La2WO6 (lanthanum tungsten oxide) [Pmn2_1], self-trapped hole; r²SCAN; energy gain upon self-trapping 0.93 eV; level energy relative to the VBM (E − E_VBM) 2.25 eV; distortion energy E_dist 1.32 eV
Ba4Zr3TiO12 [P4/mmm], (101) surface, ending in half a plane of BaO over TiO2, from the bulk band edges; HSE06; electron affinity (EA) 2.86 eV
Mg0.25Zn0.75Al2O4 [Fd-3m], random alloy; HSE06; computed Eg (with SOC) 6.22 eV; computed band-gap bowing 0.37 eV
UAu2In [Fm-3m], (111) surface, ending in half a plane of In over Au; r²SCAN; mean in-plane tensile surface stress 0.8 N/m
MgCdSn2As4 (magnesium cadmium tin arsenide) [I-4], H_i; HSE06; (0/+1) CTL above the VBM 0.84 eV; (0/+1) CTL below the CBM 0.00 eV
ordered Ga0.125Al0.875N [Cm]; r²SCAN; heat of formation -1.51 eV per atom
Cs2SnI6 [Fm-3m], (110) surface, ending in half a plane of I over Cs2SnI2; r²SCAN+rVV10; surface energy 0.17 J/m^2
Zn4O(AsO4)2 [P2_1/c], Si_As, site 4e at 0.0 0.52 0.21, in the growth that favours it most; r²SCAN with HSE06 band edges (remark: further charges may be stable); E_form (EF at midgap) 1.19 eV
Ca6NbO8 (calcium niobium oxide) [Fm-3m]; r²SCAN; magnetic moment 0.00 μB/atom
gamma-gallium(II) selenide [R3m], O_Se, site 3a at 0 0 0.29, in the growth that favours it most; r²SCAN+rVV10 with HSE06 band edges; E_form (EF at midgap) 0.92 eV
TlLuSe2 (thallium lutetium selenide) [R-3m], (0001)-oriented surface, half a layer of Tl termination above Se, from the bulk band edges; HSE06; VBM depth below vacuum 3.61 eV
monoclinic gallium(III) oxide, Si_Ga–In_Ga; r²SCAN; association energy for In_Ga× + Si_Ga• → (In_Ga–Si_Ga)• (positive = bound) 0.08 eV
B20 manganese monosilicide(110) slab [P2_13], Si termination above MnSi; r²SCAN; surface energy 1.83 J/m^2
Ca5Ga2Sb6 (calcium gallium antimonide) [Pbam], (010)-oriented surface, Sb termination above Ga, from the bulk band edges; r²SCAN+rVV10; VBM depth below vacuum 3.60 eV
ZnBe3Se4 (zinc beryllium selenide) [P-43m], Al_Zn; HSE06; (-1/+1) CTL above the VBM 3.38 eV; (-1/+1) CTL below the CBM 0.18 eV
Al2O3 (aluminum oxide), Ni diffusing interstitially, corundum, net charge 0; CCSD(T) embedded in RPA+ (remark: this method missed its lab check); 3D migration barrier 1.63 eV
Sr2AlNbO6 (strontium aluminum niobate) [Fm-3m], F_O, in the growth that favours it most; r²SCAN with HSE06 band edges (remark: further charges may be stable); E_form at the VBM (q = +1) -2.68 eV; E_form at the VBM (q = 0) 1.03 eV
Ru2Ge3 [Pbcn], (010) surface, ending in Ru over RuGe2, from the bulk band edges; r²SCAN; VBM depth below vacuum 4.63 eV
Au-Pd-In compound Au2PdIn [P4/mmm], (100)-oriented surface, half a layer of AuIn termination above AuPd; r²SCAN; surface energy 1.10 J/m^2
NaCa2IO6 [P21/c], F on O's site, site 4e at 0.26 0.73 0.43, in equilibrium with the phases into which the crystal would decompose; r²SCAN with HSE06 band edges; E_form at the VBM (q = +1) -0.96 eV; E_form at the VBM (q = 0) 2.03 eV; E_form at the VBM (q = -1) 5.39 eV
half-Heusler DyPdBi, C_Bi; r²SCAN with HSE06 band edges (remark: 4f levels left out); (-1/0) CTL above the VBM 0.01 eV; (-1/0) CTL below the CBM 0.23 eV
Cs2CdSn3Se8 [P212121]; r²SCAN+rVV10; volume per atom 33.4 Å³/atom; vs lab value: volume 33.44 Å³/atom (293 K, diffraction)
leiteite (zinc metaarsenite), F_O, site 4e at 0.5 0.24 0.69; r²SCAN+rVV10 with HSE06 band edges; unpaired-spin count for q = +1 0.00; unpaired-spin count for q = 0 1; unpaired-spin count for q = -1 0.00
MgCd2Se3 [Imm2], (100) surface, ending in MgCd2Se3 over MgCd2Se3, from the bulk band edges; HSE06; electron affinity (EA) 4.32 eV